Calculated properties

We ran r2SCAN meta-GGA on ordered Cd0.5Zn0.5Se0.5Te0.5 in Pmm2, #25 and found that its unit-cell parameter a is 4.287 Å, its b-axis lattice constant is 4.344 Å and its c-axis length is 6.153 Å.

We ran r2SCAN meta-GGA on InBa3Sb2O9 in P-3m1, #164 and found that its unit-cell parameter a is 5.911 Å and its c-axis length is 7.238 Å.

When Sn3NiIr2Sc3 in P31m, #157 is calculated with r2SCAN meta-GGA, the unit-cell parameter a is 7.494 Å and the c-axis length is 3.354 Å.

When a Ge atom occupying a Sb lattice site (GeSb) in SbAt3 in R-3, #148 (12.5% Ge) is calculated with r²SCAN+D3(BJ), the unit-cell parameter a is 7.563 Å, the c-axis length is 21.09 Å, the doped-site bond distance d_avg, averaged over the 6 nearest neighbours is 3.025 Å and the relative change in volume per atom is -1.681 %.

When AlSr2BaO in Pmmm, #47 is calculated with r2SCAN meta-GGA, the unit-cell parameter a is 5.165 Å, the b-axis lattice constant is 5.166 Å and the c-axis length is 5.482 Å.

We ran r2SCAN meta-GGA on an As atom occupying a N lattice site (AsN) in Zr6N in C2/m, #12 (1 in 4) and found that its unit-cell parameter a is 5.708 Å, its b-axis lattice constant is 9.922 Å, its c-axis length is 5.317 Å, its doped-site bond distance d_avg, averaged over the 6 nearest neighbours is 2.542 Å and its relative change in volume per atom is 3.866 %.

When an Au atom occupying an Ag lattice site (AuAg) in Ag3Ca3As2Sb in P31m, #157 (1 in 18) is calculated with r2SCAN meta-GGA, the unit-cell parameter a is 7.320 Å, the c-axis length is 4.350 Å, the doped-site bond distance d_avg, averaged over the 12 nearest neighbours is 3.176 Å and the relative change in volume per atom is -0.095 %.

When a N atom occupying an O lattice site (NO) (6-fold site) in Lu2Ba2O5 in P4/mmm, #123 (1 in 20) is calculated with r2SCAN meta-GGA, the unit-cell parameter a is 4.304 Å, the c-axis length is 8.372 Å, the doped-site bond distance d_avg, averaged over the 2 nearest neighbours is 2.105 Å and the relative change in volume per atom is 0.376 %.

When a Cu atom occupying an Au lattice site (CuAu) in AuLaSi in P63/mmc, #194 (12.5% Cu) is calculated with r2SCAN meta-GGA, the unit-cell parameter a is 4.342 Å, the c-axis length is 8.525 Å, the doped-site bond distance d_avg, averaged over the 3 nearest neighbours is 2.416 Å and the relative change in volume per atom is -0.934 %.

When Ag substituting for Pd (next to 2 Mg, 4 Mn and 6 Pd) in MgMn2Pd5 in C2/m (1 in 20) is calculated with r2SCAN meta-GGA, the unit-cell parameter a is 5.744 Å, the b-axis lattice constant is 5.744 Å, the c-axis length is 7.871 Å, the doped-site bond distance d_avg, averaged over the 12 nearest neighbours is 2.806 Å and the relative change in volume per atom is 0.530 %.

We ran r2SCAN meta-GGA on Hf substituting for Y in Y2AgNi3Ge4 in C222 (1 in 6) and found that its unit-cell parameter a is 5.761 Å, its b-axis lattice constant is 5.793 Å, its c-axis length is 9.824 Å, its doped-site bond distance d_avg, averaged over the 17 nearest neighbours is 3.141 Å and its relative change in volume per atom is -1.417 %.

When ZnCoSrP in P4/nmm, #129 is calculated with DFT (PBEsol), the unit-cell parameter a is 3.707 Å, the c-axis length is 11.18 Å, the density is 5.252 g/cm³, the nearest-neighbor distance averaged over all atoms is 2.517 Å and the min. internuclear distance is 2.201 Å.

We ran DFT (PBEsol) on a Si atom occupying an As lattice site (SiAs) (site 4 of 4) in AlIn6P3As4 in Cm, #8 (1 in 12) and found that its unit-cell parameter a is 6.672 Å, its b-axis lattice constant is 3.861 Å, its c-axis length is 22.83 Å, its doped-site bond distance d_avg, averaged over the 6 nearest neighbours is 2.797 Å and its relative change in volume per atom is -0.191 %.

When Pd2YbSi in Pnma, #62 is calculated with r2SCAN meta-GGA, the unit-cell parameter a is 7.375 Å, the b-axis lattice constant is 6.906 Å, the c-axis length is 5.454 Å, the density is 9.899 g/cm³, the nearest-neighbor distance averaged over all atoms is 2.591 Å and the min. internuclear distance is 2.478 Å. In the lab, it shows a = 7.178, b = 6.934, c = 5.441 Å (298 K, diffraction, on the paper's own axes).

We ran r2SCAN meta-GGA on CuSiAsS in R3m, #160 and found that its unit-cell parameter a is 3.774 Å, its c-axis length is 18.50 Å, its density is 4.336 g/cm³, its nearest-neighbor distance averaged over all atoms is 2.219 Å and its min. internuclear distance is 2.105 Å.

We ran r2SCAN meta-GGA on HgAl2Po4 in I-4 and found that its unit-cell parameter a is 6.402 Å and its c-axis length is 12.25 Å.

We ran r²SCAN+rVV10 on a Sb atom occupying a S lattice site (SbS) in Mo3NbSSe7 in P3m1, #156 (1 in 4) and found that its unit-cell parameter a is 3.341 Å, its c-axis length is 25.84 Å, its doped-site bond distance d_avg, averaged over the 3 nearest neighbours is 2.742 Å and its relative change in volume per atom is 0.587 %.

When a Zr atom occupying a Sc lattice site (ZrSc) in ordered Sc0.25In0.5Ga0.25N in Cm, #8 (1 in 4) is calculated with r2SCAN meta-GGA, the unit-cell parameter a is 10.62 Å, the b-axis lattice constant is 3.219 Å, the c-axis length is 5.584 Å, the doped-site bond distance d_avg, averaged over the 6 nearest neighbours is 2.255 Å and the relative change in volume per atom is 1.727 %.

When In4Ga2N5As in P1 is calculated with r2SCAN meta-GGA, the unit-cell parameter a is 3.481 Å, the b-axis lattice constant is 5.873 Å and the c-axis length is 9.443 Å.

We ran r2SCAN meta-GGA on a S atom occupying a Te lattice site (STe) in A15 Nb3Te (1 in 16) and found that its unit-cell parameter a is 5.257 Å, its doped-site bond distance d_avg, averaged over the 12 nearest neighbours is 2.882 Å and its relative change in volume per atom is -0.611 %.

When a Bi atom occupying a Sb lattice site (BiSb) in Li2CsSb in Pmmn, #59 (1 in 8) is calculated with HSE06 hybrid DFT, the unit-cell parameter a is 4.811 Å, the b-axis lattice constant is 7.549 Å, the c-axis length is 7.051 Å, the doped-site bond distance d_avg, averaged over the 6 nearest neighbours is 2.857 Å and the relative change in volume per atom is 0.665 %.

We ran r2SCAN meta-GGA on SnSrLi2Se4 in I-42m, #121 and found that its unit-cell parameter a is 7.041 Å and its c-axis length is 8.297 Å.

When Hf3N4 in C2/m, #12 is calculated with HSE06 hybrid DFT, the unit-cell parameter a is 10.59 Å, the b-axis lattice constant is 3.202 Å, the c-axis length is 5.635 Å, the density is 10.68 g/cm³, the nearest-neighbor distance averaged over all atoms is 2.150 Å and the angle β between the conventional lattice vectors a and c is 105.6 degrees. Measurements on Hf3N4 (cubic (c-Hf3N4), I-43d) find a density of 13.06 g/cm³.

We ran r2SCAN meta-GGA on NiSiP2 in P3m1 and found that its unit-cell parameter a is 3.472 Å and its c-axis length is 6.393 Å.

When Rh2CaBa3O9 in P-3m1, #164 is calculated with r2SCAN meta-GGA, the unit-cell parameter a is 5.802 Å and the c-axis length is 7.158 Å.

When an Ir atom occupying a Li lattice site (IrLi) in layered NbLiO2 (12.5% Ir) is calculated with r2SCAN meta-GGA, the unit-cell parameter a is 2.918 Å, the c-axis length is 10.80 Å, the doped-site bond distance d_avg, averaged over the 6 nearest neighbours is 2.301 Å and the relative change in volume per atom is 4.586 %.

When a Sb atom occupying a Se lattice site (SbSe) in ordered Mg0.25Cd0.75S0.5Se0.5 in Amm2, #38 (1 in 8) is calculated with r2SCAN meta-GGA, the unit-cell parameter a is 4.169 Å, the b-axis lattice constant is 8.452 Å, the c-axis length is 12.14 Å, the doped-site bond distance d_avg, averaged over the 4 nearest neighbours is 2.759 Å and the relative change in volume per atom is 1.314 %.

When a Pb atom occupying an Au lattice site (PbAu) in B11 AuTi in P4/nmm, #129 (1 in 16) is calculated with r2SCAN meta-GGA, the unit-cell parameter a is 3.338 Å, the c-axis length is 6.122 Å, the doped-site bond distance d_avg, averaged over the 14 nearest neighbours is 3.051 Å and the relative change in volume per atom is 1.359 %.

We ran HSE06 hybrid DFT on La3NbO7 in Cmcm and found that its unit-cell parameter a is 11.13 Å, its b-axis lattice constant is 7.569 Å, its c-axis length is 7.763 Å, its density is 6.315 g/cm³, its nearest-neighbor distance averaged over all atoms is 2.150 Å and its mean separation ⟨d⟩ between lanthanum and its 4 closest neighbors is 2.411 Å. In experiments on it, a = 11.167, b = 7.629, c = 7.753 Å (diffraction, on the paper's own axes).

We ran r2SCAN meta-GGA on an Au atom occupying an Ag lattice site (AuAg) in AgSrO2 in P4/mmm, #123 (1 in 8) and found that its unit-cell parameter a is 4.205 Å, its c-axis length is 3.363 Å, its doped-site bond distance d_avg, averaged over the 4 nearest neighbours is 2.029 Å and its relative change in volume per atom is 0.349 %.

When ordered Mg0.5Zn0.5Rh2Ga in P4/mmm, #123 is calculated with r2SCAN meta-GGA, the unit-cell parameter a is 4.253 Å and the c-axis length is 6.013 Å.

We ran r2SCAN meta-GGA on NiPd3Si4 in Pm, #6 and found that its unit-cell parameter a is 5.496 Å, its b-axis lattice constant is 3.416 Å and its c-axis length is 5.995 Å.